Simulation summary

orthorhombic Mg4CdSSe4 (Imm2) by DFT-PBEsol => volume 25.8 Å³/atom
cubic Y6SnGeC2 (Fm-3m) by DFT (r2SCAN) => volume 22.8 Å³/atom
Cd6Zn2SSe7 (P3m1), +1.5% biaxial strain in the (0001) plane by DFT-PBEsol => volume 26.7 Å³/atom
monoclinic GaAl3PAs3 (Cm), (010)-plane biaxial strain: -1% by vdW-DF2 => volume 24.3 Å³/atom
tetragonal Sc2Co (I4/mcm) by DFT-PBEsol => volume 17.8 Å³/atom [measured: volume = 19.04 Å³/atom (diffraction)]
rhombohedral Ag5Sn (R32) by r²SCAN-L => volume 18.7 Å³/atom
trigonal TiPtS3Se (P3m1) by HSE06+D3(BJ) => volume 18.4 Å³/atom
ThCr2Si2-type GdIr2Si2, (001)-plane biaxial strain: -2% by DFT (r2SCAN) => volume 16.1 Å³/atom